Simulation summary

rSCAN run on Zn2Al5 [C2/m], (100) surface, 9.4 Å film (remark: doubtful: it includes the strain energy of another functional's geometry) finished: surface energy per unit area = 0.87 J m-2
HSE06@PBE run on CaMgTe2 [P3m1, trigonal], at a (0001) biaxial strain of +1.2% finished: calculated largest spacing between adjacent energy levels near the Fermi level = 3.018 eV, calculated energy separation between the highest filled and lowest empty states = 3.018 eV
DFT-LDA run on TiTaAl4(010) surface [Amm2, orthorhombic], 3.9 Å slab finished: ⟨dNN⟩ = 2.707 Å, distance between the top and bottom atomic planes of the slab = 2.094 Å, shortest interatomic distance = 2.608 Å
PBE0@PBE run on Ga3AlN4(11-20) surface [P3m1, trigonal], 6.3 Å slab finished: VBM depth below vacuum = 7.13 eV
r2SCAN meta-GGA run on ZrTe2 [P-3m1], neutral O interstitial, 27-atom cell finished: near-Fermi-level density of states (DOS, window half-width ≈ 0.4 eV) = 0.259 states/eV per atom
MACE-MPA-0 (machine-learned potential) run on TiTaSi4 [P-1, triclinic], Ge dopant on a Si site (Ge_{Si}) (next to 4 Si, 3 Ta and 1 Ti), 1 of 24 replaced finished: substitutional energy = 0.39 eV
GLLB-SC run on θ-Al2O3 [C2/m, monoclinic] finished: calculated Eg (direct) = 8.020 eV; vs experiment: Al2O3 (R-3c): band gap 8.8 eV
PET-MAD-S 1.6 (machine-learned potential) run on Cu2CdSn(11-20) surface [P-6m2, hexagonal], 6.3 Å slab finished: surface energy per unit area = 0.93 J m-2
PBE+D3(BJ) run on BiGaTa2Se8 [P2, monoclinic], two-dimensional (2D) nanosheet, 1L nanosheet finished: CBM depth below vacuum = 5.19 eV
DFT (PBEsol) run on LiBeAs(001) surface [P4/nmm, tetragonal], 18.2 Å slab finished: calculated band-gap energy = 1.00 eV
AM05 run on CdHg3Se4 [P-42m], under -0.5% of biaxial strain in the (001) plane finished: calculated energy separation between the highest filled and lowest empty states = 0.000 eV
DFT-LDA run on YSc2In3AlGaN8 [Cm, monoclinic] (remark: doubtful: the cell and its end members may not have kept one structure) finished: mixing enthalpy with respect to Cm Y3In3AlGaN8 and Cm Sc3In3AlGaN8 = 19.74 meV/atom
DFT-LDA run on HfSiC2 [R3m], neutral H interstitial, 28-atom cell, from the pure elements (remark: doubtful: it includes the strain energy of another functional's geometry) finished: ΔEf = 0.38 eV
optB86b-vdW run on Cd6Se5Te [P3m1, trigonal] finished: calculated energy separation between the highest filled and lowest empty states = 0.035 eV
DFT (PBEsol) run on ThCo2Sn2(100) surface [P4/nmm, tetragonal], 4.4 Å slab finished: ⟨dNN⟩ = 2.469 Å, distance between the top and bottom atomic planes of the slab = 3.583 Å, shortest interatomic distance = 2.326 Å
rev-vdW-DF2 run on WMoO6 [Pm, monoclinic], two-dimensional (2D) nanosheet, 2L finished: cleaving energy = 0.32 J m-2